DFT results

Calculations on Nb2S5 (niobium sulfide) (Pnma) with HSE06 yield a calculated minimum vertical band gap of 1.522 eV and a 50th-percentile optical transition energy of 3.767 eV.

With SCAN, we obtain for Mg2CuInS4 (magnesium copper indium sulfide) (I-42m) a calculated minimum vertical band gap of 1.488 eV.

Calculations on BaSrTi2Sn4O12 (I4mm) ((001)-plane biaxial strain: +1%) with M06-2X yield a calculated minimum vertical band gap of 6.359 eV.

Calculations on Zn3SnSe4 (I-42m) with PBE0-1/3 yield a calculated minimum vertical band gap of 3.187 eV.

With GW (G0W0 from r²SCAN), we obtain for V2MoO8 (vanadium molybdenum oxide) (Cmm2) (uniaxial strain ε = -1.5% along [100]) a calculated minimum vertical band gap of 2.585 eV.

With HSE06+D3, we obtain for C18H22Al2O4Se2 (P-1) (at 3 GPa) a calculated minimum vertical band gap of 4.590 eV.

Calculations on La2TaNbO8 (lanthanum tantalum niobium oxide) (C2) (+1.6% (100) biaxial strain, out-of-plane dimension fixed) with HSE06 yield a calculated minimum vertical band gap of 5.584 eV.

Calculations on Ba3In2O6 (barium indium oxide) (I4/mmm) with HSE06 yield a calculated minimum vertical band gap of 2.817 eV.

With HSE06, we obtain for Pb2CaB6O12 (R-3) (-2.25% (0001) biaxial strain, out-of-plane dimension fixed) a calculated minimum vertical band gap of 5.635 eV.

With MS2, we obtain for ZnSe (zinc selenide) (R3m) a calculated minimum vertical band gap of 1.725 eV. Experiment gives ZnSe (F-43m) a band gap of 2.67 eV (300 K, direct).

With vdW-DF3-opt1, we obtain for Be2Mg3Se2Te3 (R3m) ((0001)-plane biaxial strain: +2%) a calculated minimum vertical band gap of 1.500 eV.

With PBEsol, we obtain for brownmillerite Sr2In2O5 (Ima2) (-1.5% uniaxial strain along [010], other dimensions held) a calculated minimum vertical band gap of 0.998 eV.

With r²SCAN0, we obtain for Ag2MgSiO4 (I-4) a calculated minimum vertical band gap of 3.818 eV and a 50th-percentile optical transition energy of 11.50 eV.

With B1WC, we obtain for 3R-Lu2CCl2 (3 GPa) a calculated minimum vertical band gap of 1.914 eV.

With LMBJ, we obtain for Pb2BiNbO6 (C2/m) a calculated minimum vertical band gap of 2.547 eV.

Calculations on chalcopyrite AgGaSe2 (1 GPa) with WC yield a calculated minimum vertical band gap of 0.310 eV. As measured, AgGaSe2 (I-42d) at ambient pressure has a band gap of 1.83 eV.

Calculations on ScZn3AlO6 (scandium zinc aluminum oxide) (R3m) (4.5 GPa) with HSE06 yield a calculated minimum vertical band gap of 3.959 eV.

With HSE06, we obtain for Mg2AgO6I (R3) a calculated minimum vertical band gap of 2.397 eV and a 50th-percentile optical transition energy of 11.38 eV.

Calculations on InGa2TeSe2 (P3m1) (-2% biaxial strain in the (0001) plane) with HSE06+D3 yield a calculated minimum vertical band gap of 1.395 eV, a strain energy of 7.417 meV/atom and a ⟨σ_∥⟩ (tension positive) of -2.054 GPa.

With SG4, we obtain for Sr2SH2 (P-3m1) a calculated minimum vertical band gap of 2.868 eV.

Calculations on CS2 (Pnma) with mTASK yield a calculated minimum vertical band gap of 4.157 eV.

With r²SCAN, we obtain for Mg5S3Se2 (Cm) a calculated minimum vertical band gap of 3.596 eV.

Calculations on layered perovskite K2SrTa2O7 with HSE06 yield a calculated minimum vertical band gap of 4.131 eV and a hole effective mass m_h* harmonically averaged over directions of 1.901 m_e.

With HSE06+D3, we obtain for ZrTiSe2S2 (P2/m) a calculated minimum vertical band gap of 0.887 eV.

With r²SCANh, we obtain for HfTiPt2S8 (hafnium titanium platinum sulfide) (P2/m) a calculated minimum vertical band gap of 1.287 eV.

Calculations on Ag3Zn2F7 (silver zinc fluoride) (I4/mmm) (8 GPa) with HSE06 yield a calculated minimum vertical band gap of 3.592 eV.

Calculations on Sr2ZrHfO6 (C2/m) with r²SCAN yield a calculated minimum vertical band gap of 4.439 eV.

Calculations on CuAl3P2Se2 (P-4m2) with LDA yield a calculated minimum vertical band gap of 0.955 eV.

Calculations on Mg4Sn3GeAs8 (P1) with TPSSh yield a calculated minimum vertical band gap of 1.341 eV.

Calculations on B1 CdS with HSE06 yield a calculated minimum vertical band gap of 2.742 eV. Measurements on CdS (P63mc) find a band gap of 2.42 eV.

Calculations on CsRbNa2Cd2O4 (C2) with r²SCANh yield a calculated minimum vertical band gap of 2.532 eV.

With HSE06, we obtain for K2TaNbO6 (potassium tantalum niobium oxide) (Imm2) a calculated minimum vertical band gap of 3.507 eV.